First-principles data

- rhombohedral BiAlO3 [R3c]: HSE06@PBE calculated energy band gap 4.0 eV
- hexagonal CdS, (10-10) slab, film thickness 10.7 Å: DFT (PBEsol) calculated energy band gap 1.4 eV [experiment: bulk CdS (P63mc): band gap 2.42 eV]
- InAl3N4 [No. 8], (010) slab, film thickness 8.0 Å: HSE06 hybrid DFT calculated energy band gap 2.7 eV
- Sb4SeSTe4 [No. 6]: PBE+SOC (remark: doubtful: the gap is so narrow that the bands may be crossed or inverted) calculated energy band gap 0.1 eV
- FeB-type ZrGe, (010) slab, film thickness 7.9 Å: AM05 calculated energy band gap 0.0 eV [experiment: bulk ZrGe (Pnma): band gap 0 eV (metallic, no gap)]
- ZnMgO2 [No. 156], (11-20) slab, film thickness 8.2 Å: DFT (PBE) calculated energy band gap 2.1 eV [experiment: Mg0.5Zn0.5O (alloy): band gap 4.5 eV (film)]
- B20 MnGe, (001) slab, film thickness 7.0 Å: rSCAN calculated energy band gap 0.0 eV [experiment: bulk MnGe (P213): band gap 0 eV (a metal, no gap)]
- Ti4Fe8Sn3C [Pm-3m]: r2SCAN meta-GGA calculated energy band gap 0.3 eV
- PbSiC2 [No. 160], (11-20) slab, film thickness 6.8 Å: HSE06@PBE (remark: doubtful: the step to a band edge, which was taken from another method's bands, may not hold here) calculated energy band gap 0.4 eV
- Ir2P [Fm-3m]: r2SCAN+rVV10 calculated energy band gap 0.0 eV
- Ge2Sc2Te5 [No. 164]: HSE06 hybrid DFT calculated energy band gap 1.1 eV
- Al2RhCo [No. 123], (110) slab, film thickness 6.2 Å: r2SCAN+rVV10 calculated energy band gap 0.0 eV
- InScYN3 [No. 44], (010) slab, film thickness 4.7 Å: DFT-LDA calculated energy band gap 1.4 eV
- Ca4BiSbO [Cmcm]: DFT (PBE) calculated energy band gap 0.9 eV
- fluorite-type CuAl2 [No. 225], (110) slab, film thickness 8.1 Å: PBEsol+D3 calculated energy band gap 0.0 eV [experiment: bulk CuAl2 (CuAl2 type, I4/mcm): band gap 0 eV (a metal, no gap)]
- CdZnO2 [No. 115]: HSE06 hybrid DFT calculated energy band gap 1.4 eV